Calculated properties

Ti2TaBi (P4/mmm)
functional: hybrid DFT (HSE06)
volume per atom: 18.6 Å^3/atom

HfNbMo2C4 (Pmm2)
functional: r2SCAN+SOC
volume per atom: 11.0 Å^3/atom

TiGaSi (No. 63)
functional: DFT (r2SCAN)
volume per atom: 14.9 Å^3/atom

ZnAl₂SnO₆ (No. 164)
functional: SevenNet-0+D3(BJ) (machine-learned potential)
volume per atom: 11.3 Å^3/atom

HgAlSI (No. 156)
functional: SevenNet-0 (machine-learned potential)
remark: doubtful: it relaxed to a cell whose proportions differ from the given one's by over 8%
volume per atom: 39.3 Å^3/atom

TiPdNiSi (No. 216)
functional: r2SCAN+rVV10
volume per atom: 13.2 Å^3/atom

B2 MgY (Pm-3m)
functional: PET-OMAD-S (machine-learned potential)
volume per atom: 26.5 Å^3/atom
measured: volume 27.65 Å³/atom (diffraction)

CaNi₂Si (No. 194)
functional: r2SCAN-L
volume per atom: 16.8 Å^3/atom
measured: volume 17.16 Å³/atom (diffraction)

B2 PtAl (No. 221)
functional: MS-PBEl
volume per atom: 14.4 Å^3/atom

HgGeSe (No. 31)
functional: vdW-DF2
remark: doubtful: it relaxed to a cell whose proportions differ from the given one's by over 8%
volume per atom: 33.9 Å^3/atom

Zr₂VC₃ (No. 139)
functional: DFT (LDA)
volume per atom: 11.2 Å^3/atom

Nb₄C₃N (No. 42)
functional: MACE-MPA-0 (machine-learned potential)
volume per atom: 11.6 Å^3/atom